## In6GaSb2As5 (R3m, no. 160)
PET-OMAD-S (machine-learned potential) results
formation energy: -0.2 eV per atom

## CsMgP (P4/nmm, no. 129)
SCAN+rVV10 results
formation energy: -0.8 eV per atom

## HfIrCu4 (F-43m)
r2SCAN results
formation energy: -0.3 eV per atom

## Ti4Ta4SiGe3 (Amm2)
HSE06 results
formation energy: -0.6 eV per atom

## RbTaO3 (rubidium tantalate) (Cmmm, no. 65)
SevenNet-0+D3(BJ) (machine-learned potential) results
formation energy: -2.7 eV per atom

## Al3SbAs2 (I-4m2, no. 119)
PET-OMat-S (machine-learned potential) results
formation energy: -0.3 eV per atom

## CdZn2HgSTe3 (Amm2)
PET-OMat-S (machine-learned potential) results
formation energy: -0.4 eV per atom

## W2CSi (Pmm2)
HSE06 results
formation energy: 0.2 eV per atom

## Ca2SeH2 (I4/mmm, no. 139)
RPA@r2SCAN results
formation energy: -1.3 eV per atom

## NaRhSe2 (R-3m)
r2SCAN results
formation energy: -0.8 eV per atom

## MoZn2Ga (P4/mmm)
vdW-DF2 results
formation energy: 0.1 eV per atom

## Cu3Pt (R-3m)
PBEsol results
formation energy: 0.0 eV per atom
measured: Cu3Pt (Pm-3m): formation enthalpy = -43.19 kJ/mol (powder, direct synthesis calorimetry)